DFT results

Q: What does BLYP give for a 2D sheet of S2SeTeZr2 (isotropic in-plane strain of +3%) (remark: doubtful)?
A: The ionization energy is 5.1 eV.

Q: What does GGA-PBEsol give for Sr2RuNbO6 in I4/m (+1.6% biaxial strain in the (001) plane, other dimensions held)?
A: The density of states within about 0.2 eV of the Fermi level is 0.340 states/eV per atom, the spin polarisation near the Fermi level is -72.58 %, the largest spin moment on one atom is 0.750 μB, the energy relative to the unstrained cell is 7.401 meV/atom and the mean in-plane stress, positive in tension is 6.236 GPa.

Q: What does GGA-PBEsol give for GaIn2N4Sc in I-4 (+0.8% (100) biaxial strain)?
A: The volume is 14 Å³/atom.

Q: What does r²SCAN give for C5GeSi6 in P31m (uniaxial strain ∥ [11-20]: +3%, transverse dimensions constant)?
A: The mean distance to the nearest neighbour is 1.950 Å, the shortest distance from Si to its first shell of neighbours is 1.887 Å and the longest distance from Si to its first shell of neighbours is 2.031 Å.

Q: What does GGA-PBE give for MgTe2 in R-3m?
A: The volume is 34 Å³/atom.
Experiment gives MgTe2 (Pa-3) a volume of 28.89 Å³/atom (diffraction).

Task: estimate the r²SCAN result for Ge2Si4W3 in Cm (+2.25% (001) biaxial strain).
Answer: lattice constant a 8.760 Å, lattice constant b 3.323 Å, lattice constant c 9.703 Å, density 10.33 g/cm³, mean distance to the nearest neighbour 2.630 Å and shortest distance from Ge to its first shell of neighbours 2.629 Å

Q: What does SevenNet-0 (machine-learned potential) give for CuAlO2 in I-42d (+2.4% biaxial strain in the (001) plane, other dimensions held)?
A: The energy relative to the unstrained cell is 12.28 meV/atom and the mean in-plane stress, positive in tension is 6.767 GPa.

Q: What does GGA-PBEsol give for Ti5Cr2N7 in C2/m (C2/m order with 33% unlike pairs)?
A: The energy of formation is -1.6 eV/atom.

Q: What does SCAN give for Pb2SbTaO6 in P4/mmm?
A: The density of states within about 0.2 eV of the Fermi level is 0.199 states/eV per atom.

Task: estimate the DFT-LDA result for wurtzite gallium nitride (+1% strain applied along the [11-20] axis).
Answer: mean electron mass 0.16 m_e
As measured, unstrained GaN (wurtzite, P63mc) has an electron mass of 0.2 m_e (at band edge).

Q: What does PBE+D3(BJ) give for VCl3 (vanadium(III) chloride) in R-3?
A: The density of states within about 0.2 eV of the Fermi level is 0.946 states/eV per atom, the spin polarisation near the Fermi level is 100 % and the largest spin moment on one atom is 1.851 μB.

Q: What does SevenNet-l3i5 (machine-learned potential) give for CrP4Ta2W in P3m1?
A: The lowest optical phonon at the zone centre (negative if imaginary) is 83.30 cm⁻¹.

Task: estimate the MACE-MPA-0 (machine-learned potential) result for MgTiCo6C2 in P4/mmm (+2% uniaxial strain along [100]).
Answer: volume 11 Å³/atom

Q: What does GGA-PBEsol give for ClCuInP in I212121 (-1% (001) biaxial strain)?
A: The longest distance from P to its first shell of neighbours is 2.462 Å.

Task: estimate the MACE-MPA-0 (machine-learned potential) result for Co5Ru3 in Pmm2.
Answer: shear modulus (Hill average) 126.1 GPa, Young's modulus (Hill average) 319.6 GPa, Poisson's ratio (Hill average) 0.267, longitudinal speed of sound in a polycrystal 6.241 km/s, transverse speed of sound in a polycrystal 3.517 km/s and elastic Debye temperature 506.4 K

Q: What does DFT-LDA give for GeO4Si in Pc (-1.5% (001) biaxial strain)?
A: The mean electron mass is 0.52 m_e.

Q: What does SevenNet-0 (machine-learned potential) give for Heusler TiCo2Sn in Fm-3m?
A: The shear modulus (Hill average) is 15.00 GPa, the Young's modulus (Hill average) is 43.67 GPa, the elastic constant C11 is 165.6 GPa, the elastic constant C12 is 162.7 GPa, the elastic constant C44 is 43.27 GPa and the Poisson's ratio (Hill average) is 0.456.

Q: What does GGA-PBE give for N2NbTi in Fd-3m?
A: The density is 6.873 g/cm³, the mean distance to the nearest neighbour is 2.148 Å and the lattice constant a is 8.673 Å.

Q: What does r²SCAN give for GeO6Si2 in C222 (-0.75% (001) biaxial strain)?
A: The calculated band gap is 5.3 eV.

Q: What does HSE06@PBE give for HfO8Zr3 in P-4m2?
A: The calculated smallest direct gap is 6.182 eV.

Task: estimate the GGA-PBEsol result for tetragonal germanium dioxide (remark: doubtful: it includes the strain energy of another functional's geometry).
Answer: energy of formation -1.8 eV/atom
As measured, it has a formation enthalpy of -580 kJ/mol (tetragonal, 298 K).

Task: estimate the LAK result for PdAuSn2 in P-3m1.
Answer: density of states within about 0.2 eV of the Fermi level 0.343 states/eV per atom and mean Fermi velocity 9.870 10⁵ m/s

Task: estimate the PET-OMat-S (machine-learned potential) result for Mo6PbS4Se4 in P-1.
Answer: shear modulus (Hill average) 27.41 GPa and Young's modulus (Hill average) 69.91 GPa

Task: estimate the SevenNet-l3i5+D3(BJ) (machine-learned potential) result for ZrSe2 (zirconium diselenide) in P-3m1.
Answer: elastic constant C44 13.12 GPa and Poisson's ratio (Hill average) 0.268